Calculated properties

| Compound | Space group | lab value | Theory | Cell volume per atom [Å3/atom] |
|---|---|---|---|---|
| LaIr2Si2 | I4/mmm, tetragonal | volume 17.18 Å³/atom (diffraction) | optB88-vdW | 17.9 |